Calculated properties

Q: What does r2SCAN give for Ga2AlP2As [I-4m2, #119] (-0.75% biaxial strain in the (001) plane)?
A: The average volume per atom is 21 Å3/atom.

Q: What does N12-SX give for Hg3PbS4 [P-43m]?
A: The average volume per atom is 28 Å3/atom.

Q: What does r²SCAN+SOC give for Na3CuAgAuC6 [Cm, #8]?
A: The average volume per atom is 18 Å3/atom.

Q: What does r2SCAN give for hafnium zirconium nitride (HfZr2N) [C2, #5]?
A: The average volume per atom is 18 Å3/atom.

Q: What does LDA give for intermetallic YZn2Ga2 [I4/mmm, #139] (at 4.5 GPa)?
A: The average volume per atom is 16 Å3/atom.

Q: What does HSE06 give for V2AlC [R-3m]?
A: The average volume per atom is 12 Å3/atom.

Q: What does SevenNet-l3i5 (machine-learned potential) give for Al2Te3 [Imm2]?
A: The average volume per atom is 33 Å3/atom.

Task: estimate the PBEsol result for neodymium copper phosphide (NdCuP2) [I-4m2, #119].
Answer: average volume per atom 18 Å3/atom

Task: estimate the LDA result for KCdSbBr6 [P312, #149].
Answer: average volume per atom 33 Å3/atom

Task: estimate the PBEsol result for calcium tin telluride (Ca2SnTe3) [Immm, #71].
Answer: average volume per atom 31 Å3/atom

Task: estimate the PET-OMat-S (machine-learned potential) result for Ca2PtP [Amm2].
Answer: average volume per atom 23 Å3/atom

Q: What does PBEsol give for Lu3Se2SF3 [R32, #155]?
A: The average volume per atom is 16 Å3/atom.

Task: estimate the MS0 result for HfAg2Zn [Fm-3m].
Answer: average volume per atom 17 Å3/atom

Task: estimate the GAM result for TiAgZnCd [P4mm].
Answer: average volume per atom 18 Å3/atom

Task: estimate the rSCAN result for half-Heusler TiNiSi.
Answer: average volume per atom 14 Å3/atom
In the lab, TiNiSi (Pnma) shows a volume of 13.19 Å³/atom (diffraction).

Task: estimate the Stillinger-Weber (force field) result for cadmium zinc telluride (CdZnTe2) [Pmn2_1, #31].
Answer: average volume per atom 31 Å3/atom